Simulation summary

| compound | space group | system | experiment | theory | remark | result |
|---|---|---|---|---|---|---|
| 2H-WSSe | P63mc | - | WSSe (alloy, P63/mmc): optical gap 1.77 eV (1 layer, micro-photoluminescence peak) | HSEsol | - | theoretical lowest direct bandgap 2.241 eV |
| RhIr3O8 | Cmmm | - | - | DFT (PBEsol) | - | ΔH_f -0.92 eV per atom |
| tausonite (TiSrO3) | - | +1% [111] uniaxial strain | unstrained TiSrO3 (Pm-3m): band gap 3.2 eV (powder, photoelectrochemical photocurrent spectrum) | GW (G0W0@PBE) | - | theoretical VBM–CBM gap 3.36 eV |
| rhombohedral NbTa6C7 | R-3m | under biaxial strain of +1% in the (0001) plane | - | DFT (PBEsol) | - | mean density of states in a window of roughly ±0.4 eV centred on E_F 0.318 states/eV per atom; E(ε) − E(0) 4.319 meV per atom; average of the two in-plane principal stresses (tension taken as positive) 6.278 GPa |
| trigonal ordered Ge0.125Si0.875C | P3m1 | - | - | SevenNet-l3i5 (machine-learned potential) | - | ΔH_f -0.18 eV per atom |
| trigonal NbGe2Sb | P3m1 | - | - | rev-vdW-DF2 | - | cell volume per atom 24.6 Å³/atom |
| CuAu-ordered Ga2AsSb | P-4m2 | - | GaAs0.5Sb0.5 (alloy, F-43m): band gap 0.81 eV | r2SCAN meta-GGA | - | theoretical VBM–CBM gap 0.23 eV |
| hexagonal AuAgSr2P2 | P-6m2 | - | - | DFT-LDA | - | ΔH_f -0.92 eV per atom |
| AuCl | - | 2D sheet, +1% equibiaxial in-plane strain | - | PBE+D3 | doubtful | m_h* (harmonic average over directions) 0.558 m₀ |
| tetragonal ordered CoGe0.4Si0.6 | P4/mmm | under biaxial strain of +2.25% in the (001) plane | - | DFT (PBE) | - | mean density of states in a window of roughly ±0.2 eV centred on E_F 0.778 states/eV per atom; spin polarization near E_F -26.44 %; maximum local spin moment 0.623 μ_B |
| tetragonal RuHfSr2O6 | P4/mmm | - | - | DFT (PBE) | - | mean density of states in a window of roughly ±0.2 eV centred on E_F 0.242 states/eV per atom; spin polarization near E_F -60.43 %; maximum local spin moment 1.380 μ_B |
| trigonal WSiGe | P3212 | - | - | MACE-MPA-0 (machine-learned potential) | - | bulk modulus B_0 256 GPa |